Calculated properties

RuRh2NiAl4 (space group Amm2), neutral Ni-on-Rh antisite (site 1 of 2), 32-atom cell by HSE06 → N(E) within ~0.4 eV of E_F 0.250 states/eV per atom
WRuO4(100) slab (space group Cmmm), d_slab = 10.2 Å by r²SCAN → γ_surf 1.82 J/m^2
L12 CrPt3(111) slab (space group Pm-3m), d_slab = 6.7 Å by GGA-PBEsol → net magnetic moment μ 0.67 Bohr magnetons per atom
AuAg3In2 (space group P3m1), Mg replacing Ag (site 4 of 6), site fraction 1/24 by SevenNet-0 (machine-learned potential) → substitutional energy -0.46 eV
Ba2PdGe (space group R3m), (11-20) surface, 4.5 Å film by r2SCAN+SOC (remark: doubtful: it includes the strain energy of another functional's geometry) → γ_surf 0.57 J/m^2
YFeC (space group P42/mmc), Mn replacing Fe, site fraction 1/8 by r²SCAN (remark: doubtful: the cells may be in different spin or electronic states, so their differences needn't come from the stated change) → N(E) within ~0.4 eV of E_F 0.506 states/eV per atom, spin polarisation in the vicinity of the Fermi level -38.98 %, cell spin magnetic moment 13.51 μB, maximum site-projected spin moment 2.953 μB
MgMnBi2S4Cl2 (space group C2/m), (010) surface, 7.7 Å film by r²SCAN (remark: not the ground state) → electron affinity χ 3.86 eV
β-gallium selenide, Be replacing Ga, dopant: Be, 6.25% by HSE06+D3(BJ) → theoretical largest gap near E_F 1.217 eV, theoretical occupied-unoccupied gap 0.000 eV [lab value: undoped GaSe (P63/mmc): band gap = 2.0 eV]
ScAsTe(010) slab (space group Pnma), d_slab = 9.7 Å by LDA → theoretical E_g 0.00 eV
Au2AgZn4(10-11) slab (space group R-3m), d_slab = 3.7 Å by HSEsol → N(E) within ~0.2 eV of E_F 0.249 states/eV per atom
Ca2CuN2 (space group I4/mmm), Ag replacing Cu, site fraction 1/9 by r²SCAN → unit cell dimension a 3.529 Å, unit-cell edge length c 12.39 Å, average of the 2 shortest interatomic distances from the doping site 2.019 Å, per-atom volume change ΔV/V_0 0.745 %
NiAs-type IrSn by WC+SOC → N(E) within ~0.4 eV of E_F 0.480 states/eV per atom